When Ga$_4$Se$_3$STe$_2$ in Cm is calculated with DFT-HSE06, the theoretical energy gap is 2.58 eV.
We ran HSE06+D3 on InSiTe$_3$ in P$\bar{3}$1m (+2.4% biaxial strain in the (0001) plane) and found that its theoretical energy gap is 1.00 eV.
We ran vdW-DF-cx on Mg2ScSn in P4/mmm (+1.2% biaxial strain in the (001) plane) and found that its theoretical energy gap is 0.00 eV.
When RbTlSn$_2$Cl$_6$ in R3 is calculated with DFT-r2SCAN (remark: doubtful: it relaxed to a cell whose proportions differ from the given one's by over 8%), the theoretical energy gap is 3.57 eV.
When ScPO$_4$ in P2/c is calculated with DFT-HSE06, the theoretical energy gap is 5.30 eV. In the lab, ScPO4 (I41/amd) shows an optical gap of 7.5 eV (powder, exciton peak in VUV luminescence excitation spectrum).
When Hf4RuAl in I422 is calculated with rVV10, the theoretical energy gap is 0.00 eV.
When GdTaO$_4$ in P2/c is calculated with r2SCANh, the theoretical energy gap is 5.45 eV.
When Y$_2$Sc$_6$C in Fm$\bar{3}$m (on the lattice of Y2Sc6O) is calculated with DFT-HSE06, the theoretical energy gap is 0.00 eV.
We ran DFT-HSE06 on KScO$_2$ in P6$_3$/mmc and found that its theoretical energy gap is 5.48 eV.
We ran r2SCAN+D3(BJ) on Ga4Se3S2 in C2/m and found that its theoretical energy gap is 0.00 eV.
When ScInSb$_2$S$_6$ in R3m is calculated with DFT-HSE06, the theoretical energy gap is 1.18 eV.
We ran DFT-r2SCAN on Ga$_2$NAs in P3m1 and found that its theoretical energy gap is 0.00 eV.